DFT results

When Sr2AlBiO6 [I4/m, No. 87] is calculated with HSE, the formation energy is -2.32 eV atom⁻¹.
We ran GFN1-xTB (tight binding) on rhombohedral tungsten disulphide (remark: doubtful: it relaxed to a cell whose proportions differ from the given one's by over 8%) and found that its average volume per atom is 16.9 Å³/atom. Measurements on it find a volume of 17.74 Å³/atom (diffraction).